{"formula": "hexagonal TaNiCo", "sg": "P63/mmc", "case": "constrained to the TaIrCo lattice", "xc": "HSE06 hybrid DFT", "calculated band gap Eg [eV]": 0.00}
{"formula": "Cd2HgBe2Se5", "sg": "R3m", "xc": "r2SCAN meta-GGA", "V/N [Å³ per atom]": 24.1}
{"formula": "monoclinic Ga2BNAs2", "sg": "Cm", "xc": "r2SCAN+D3(BJ)-ATM", "DOS near EF (about ±0.4 eV) [states/eV per atom]": 0.076}
{"formula": "InSb3Se3Te3", "sg": "Pm", "xc": "DFT-LDA", "remark": "doubtful: the gap is so narrow that the bands may be crossed or inverted", "calculated band gap Eg [eV]": 0.06}
{"formula": "rhombohedral SrRuPb2O6", "sg": "R-3", "xc": "r2SCAN meta-GGA", "magnetic moment per atom [Bohr magnetons per atom]": 0.20}
{"formula": "CuAgS2C2O6F6", "sg": "R3", "xc": "r2SCAN+D3(BJ)", "ΔHf [eV per atom]": -1.33}
{"formula": "tetragonal Ag2CdSiSe4", "sg": "I-42m", "case": "-0.5% [001] uniaxial strain", "xc": "HSE06 hybrid DFT", "cell parameter a [Å]": 5.853, "c [Å]": 12.10, "crystal density [g/cc]": 5.385, "average nearest-neighbor distance ⟨dNN⟩ [Å]": 2.431, "minimum first-shell distance around Se [Å]": 2.290, "longest Se bond length in the first coordination shell [Å]": 2.693}
{"formula": "trigonal ordered Ga0.75Al0.25P0.25As0.75", "sg": "P3m1", "case": "(0001) in-plane biaxial strain of +1%", "xc": "DFT (PBEsol)", "energy relative to the unstrained structure [meV per atom]": 2.309, "mean biaxial stress (tension positive) [GPa]": 1.651}
{"formula": "tetragonal AlHf2Ti", "sg": "P4/mmm", "xc": "TASK", "calculated band gap Eg [eV]": 0.00}
{"formula": "tetragonal CdZn5Se6", "sg": "P-4m2", "xc": "DD-r2SCANH", "calculated lowest direct bandgap [eV]": 2.561, "measured": "CdZn5Se6 (alloy, F-43m): band gap 2.43 eV (295 K, free-exciton photoluminescence)"}
{"formula": "HgMg3Te4", "sg": "Amm2", "case": "-2% uniaxial strain along [001]", "xc": "DFT (PBEsol)", "remark": "without LO-TO splitting", "highest optical phonon frequency at Γ [1/cm]": 275}
{"formula": "GeTe2", "sg": "P21/c", "case": "at 6 GPa", "xc": "r2SCAN+D3(BJ)", "remark": "without LO-TO splitting", "highest optical phonon frequency at Γ [1/cm]": 250}
{"formula": "trigonal VSnS2Se2", "sg": "P-3m1", "case": "(0001) in-plane biaxial strain of -1%", "xc": "rVV10", "V/N [Å³ per atom]": 22.2}
{"formula": "thortveitite-type scandium pyrogermanate", "sg": "C2/m", "case": "(100) in-plane biaxial strain of +1.5%", "xc": "DSH+SOC", "calculated band gap Eg [eV]": 7.81}
{"formula": "tetragonal Nb2Pt", "sg": "P4/nmm", "xc": "DFT (PBEsol)", "ΔHf [eV per atom]": -0.39}
{"formula": "rhombohedral gadolinium orthogallate", "sg": "R-3c", "xc": "r2SCAN meta-GGA", "remark": "without LO-TO splitting", "highest optical phonon frequency at Γ [1/cm]": 727}